Calculated properties

Within WC, Ag2Se2Sr (space group P-3m1) (lattice parameters set to SrAg2S2 values) is found to have a computed band gap of 0.55 eV.

Within DFT (r2SCAN), MgAuIn (space group F-43m) is found to have a density of 8.323 g/cm³, a mean distance to the nearest neighbour of 2.792 Å, a lattice constant a of 6.449 Å and a mean distance from the Au site to its 8 nearest neighbours of 2.792 Å.

Within hybrid DFT (HSE06), Br6HgLaTl (space group P312) (under 1 GPa) (remark: without LO-TO splitting) is found to have a highest zone-center phonon of 162 cm-1.

Within hybrid DFT (HSE06), AlB2N3 (space group I-4m2) (under 4.5 GPa) is found to have a computed smallest direct gap of 5.019 eV.

Within B3PW91, KNaP2Zn2 (space group P4mm) is found to have a computed band gap of 1.92 eV.

Within PET-MAD-S 1.6 (machine-learned potential), In3Al2P3As2 (space group R3m) is found to have a lowest optical phonon at the zone centre (negative if imaginary) of 38.84 cm⁻¹.

Bi2STeBr2 (space group P3m1) (on the lattice of Bi2STeCl2) was studied in optB88-vdW, where its computed smallest direct gap equals 1.045 eV.

Within hybrid DFT (HSE06), niobium diboride (space group Pmmn) is found to have a density of states within about 0.2 eV of the Fermi level of 0.411 states/eV per atom.

Within hybrid DFT (HSE06), CaMgTe2 (space group P4/mmm) is found to have a formation energy of -1.35 eV/atom.

GaIn2N4Sc (space group Cm) was studied in LAK, where its computed smallest direct gap equals 2.457 eV.

Within DFT-PBEsol, MgO3Zn2 (space group I4/mmm) is found to have a volume of 9.6 Å³/atom.

PbFCl-type lanthanum fluoride selenide was studied in SCAN0, where its computed band gap equals 2.97 eV. In the lab, LaSeF (P4/nmm) shows a band gap of 2.3 eV (powder, diffuse reflectance).